Ag2 Ge1 Mn1 Te4 in I-42m, no. 121 | DFT-r2SCAN | formation enthalpy: -0.20 eV/atom
O16 Re1 Sn11 Sr4 in P1, no. 1 | DFT-r2SCAN | density: 5.88 g cm⁻³ | formation energy ΔEcp relative to the most competing phases: 181 meV per atom | cohesive energy of the solid: 4.72 eV/atom
Fe2 O6 W1 in P4_2/mnm, no. 136 | DFT-HSE06 | formation enthalpy: -1.89 eV/atom
Ge1 Pt2 (001) surface in I4/mmm, no. 139 | the study of adsorption in BEEF-vdW (on RPBE's structures) | BEEF-vdW ensemble uncertainty in the O adsorption energy: 0.15 eV | σ(E_ads) of CO from the BEEF-vdW ensemble: 0.19 eV | BEEF-vdW ensemble uncertainty in the adsorption energy difference between O and CO: 0.29 eV
ordered In0.5Ga0.5N (010) surface in Pmc2_1, no. 26 | DFT-r2SCAN | γ_surf: 1.64 J m⁻²
β-Lu2Si2O7 | DFT-HSE06 | theoretical bandgap: 6.54 eV; vs lab value: optical gap 7.15 eV (10 K, exciton peak in synchrotron VUV luminescence excitation)
Ba2 La2 Mg1 O12 Ti3 (10-17) surface in R-3m, no. 166 | DFT-r2SCAN | γ_surf: 1.18 J m⁻²
Ti2GaO in P63/mmc, (10-11) surface | DFT-r2SCAN | E_vac − EF: 3.72 eV
Al2 In1 Sb3 in Cc, no. 9 | HSEsol | atomic volume: 30.3 A^3/atom
Lu2NiMnO6 in P21/c | r2SCAN+U | atomic volume: 10.5 A^3/atom
Ca24 Co5 Cr1 O36 in P-3, no. 147 | r2SCAN+U (remark: the magnetic order is undecided) | total magnetic moment per atom: 0.05 Bohr magnetons per atom
Ir1 Li1 Sn2 in Cmcm, no. 63 | DFT-r2SCAN | bulk modulus B0: 88 GPa
Ga1 Mn1 Ni3 in Immm, no. 71 | DFT-r2SCAN | bulk modulus B0: 176 GPa
Ni2 Rh3 in C2/m, no. 12 | DFT-r2SCAN | modulus of rigidity (G): 112 GPa | tensile modulus: 289 GPa
As3 Ge1 In1 Zn1 in Cm, no. 8 | r2SCAN+rVV10 | bulk modulus B0: 67 GPa
InB3O6 in C2 | DFT-r2SCAN | bulk modulus B0: 93 GPa